{"formula": "SrAl₄", "sg": "I4/mmm, no. 139", "xc": "MACE-MPA-0 (machine-learned potential)", "average volume per atom [A^3/atom]": 22}
{"formula": "ScNi", "sg": "Pm-3m, no. 221", "case": "at 12 gigapascals", "xc": "DFT-PBEsol", "average volume per atom [A^3/atom]": 14, "experiment": "ScNi (Pm-3m) at ambient pressure: volume = 15.94 Å³/atom (diffraction)"}
{"formula": "GaAlSb₂", "sg": "P-4m2, no. 115", "xc": "DFT-PBE", "average volume per atom [A^3/atom]": 30}
{"formula": "Zn₂SSe", "sg": "P-6m2, no. 187", "xc": "DFT-PBE", "average volume per atom [A^3/atom]": 18}
{"formula": "zinc-blende InP", "sg": "F-43m", "case": "+1.5% biaxial strain in the (111) plane", "xc": "DFT-PBEsol", "average volume per atom [A^3/atom]": 26, "experiment": "unstrained InP (F-43m): volume = 25.03 Å³/atom (diffraction)"}
{"formula": "Cr3Si-type Mo₃Al", "xc": "DFT-r2SCAN", "average volume per atom [A^3/atom]": 15}
{"formula": "PdBi", "sg": "P6₃/mmc, no. 194", "xc": "DFT-PBE", "average volume per atom [A^3/atom]": 23, "experiment": "volume = 22.04 Å³/atom (diffraction)"}
{"formula": "cubic barium fluoride", "xc": "DFT (LDA)", "average volume per atom [A^3/atom]": 19, "experiment": "volume = 19.86 Å³/atom (diffraction)"}
{"formula": "Ru3Rh", "sg": "P-6m2", "xc": "DFT-PBE", "average volume per atom [A^3/atom]": 14}
{"formula": "L12 LiAl₃", "xc": "DFT-r2SCAN", "average volume per atom [A^3/atom]": 16}
{"formula": "zincblende magnesium telluride", "xc": "PET-OMat-S (machine-learned potential)", "average volume per atom [A^3/atom]": 35, "experiment": "MgTe (P63mc): volume = 32.42 Å³/atom (diffraction)"}
{"formula": "rock-salt ZrN", "sg": "Fm-3m", "case": "at 4 GPa", "xc": "DFT-PBE", "average volume per atom [A^3/atom]": 12, "experiment": "ZrN (Fm-3m) at ambient pressure: volume = 11.99 Å³/atom (diffraction)"}
{"formula": "wurtzite gallium nitride", "sg": "P6₃mc, no. 186", "case": "-1.5% equibiaxial strain in (0001)", "xc": "DFT-PBEsol", "average volume per atom [A^3/atom]": 11, "experiment": "unstrained GaN (P63mc): volume = 11.52 Å³/atom (diffraction)"}
{"formula": "Ta₂RuCu", "sg": "P4mm, no. 99", "xc": "DFT-PBEsol", "average volume per atom [A^3/atom]": 15}
{"formula": "GaAlN2", "sg": "R-3m", "case": "+1% biaxial strain in the (11-20) plane", "xc": "DFT-PBEsol", "average volume per atom [A^3/atom]": 9}
{"formula": "face-centered cubic palladium", "xc": "DFT-PBEsol", "average volume per atom [A^3/atom]": 15, "experiment": "volume = 14.71 Å³/atom (diffraction)"}
{"formula": "zinc-blende AlP", "sg": "F-43m", "case": "+1% biaxial strain in the (001) plane", "xc": "revPBE+D3", "average volume per atom [A^3/atom]": 21}
{"formula": "SnSiO₄", "sg": "I4₁md, no. 109", "xc": "SCAN", "average volume per atom [A^3/atom]": 10}
{"formula": "CuAu-ordered InGaP2", "sg": "P-4m2", "xc": "GFN1-xTB (tight binding)", "average volume per atom [A^3/atom]": 24}
{"formula": "Au", "sg": "Fm-3m", "case": "at 4.5 GPa", "xc": "PET-OMAD-S (machine-learned potential)", "average volume per atom [A^3/atom]": 16, "experiment": "Au (Fm-3m) at ambient pressure: volume = 16.96 Å³/atom (diffraction)"}
{"formula": "Ca₂PdO₃", "sg": "Immm, no. 71", "xc": "CHGNet 0.3.0 (machine-learned potential)", "average volume per atom [A^3/atom]": 14}
{"formula": "Al₂PAs", "sg": "P3m1, no. 156", "case": "-2.4% equibiaxial strain in (11-20)", "xc": "GFN1-xTB (tight binding)", "average volume per atom [A^3/atom]": 21}
{"formula": "rutile HfO2", "sg": "P42/mnm", "xc": "DFT-PBE", "average volume per atom [A^3/atom]": 13, "experiment": "HfO2 (P21/c): volume = 11.53 Å³/atom (diffraction)"}
{"formula": "NaAsCO", "sg": "R3m, no. 160", "xc": "DFT-PBEsol", "average volume per atom [A^3/atom]": 30}
{"formula": "hafnium (Hf)", "sg": "Fm-3m, no. 225", "xc": "DFT-PBEsol", "average volume per atom [A^3/atom]": 22, "experiment": "Hf (P63/mmc): volume = 22.38 Å³/atom (diffraction)"}
{"formula": "antifluorite Rb2Te", "sg": "Fm-3m", "xc": "DFT-PBEsol", "average volume per atom [A^3/atom]": 50}
{"formula": "fcc copper", "case": "at 1.5 gigapascals", "xc": "DFT-r2SCAN", "average volume per atom [A^3/atom]": 11, "experiment": "Cu (Fm-3m) at ambient pressure: volume = 11.60 Å³/atom (diffraction)"}
{"formula": "hexagonal graphite (carbon)", "xc": "GFN1-xTB (tight binding)", "average volume per atom [A^3/atom]": 9, "experiment": "volume = 8.82 Å³/atom (diffraction)"}
{"formula": "CoPtIrAl₃", "sg": "P4mm, no. 99", "xc": "PET-OMat-S (machine-learned potential)", "average volume per atom [A^3/atom]": 13}
{"formula": "tetragonal PbTiO3", "sg": "P4mm", "case": "at 5 GPa", "xc": "DFT-PBE", "average volume per atom [A^3/atom]": 13, "experiment": "PbTiO3 (P4mm) at ambient pressure: volume = 12.67 Å³/atom (158 K, diffraction)"}
{"formula": "IrRhCu₆", "sg": "P-6m2, no. 187", "xc": "PW91", "average volume per atom [A^3/atom]": 13}
{"formula": "Mg3ZnO4", "sg": "Pm-3m", "case": "-1% biaxial strain in the (001) plane", "xc": "PBEsol+D3(BJ)", "average volume per atom [A^3/atom]": 9}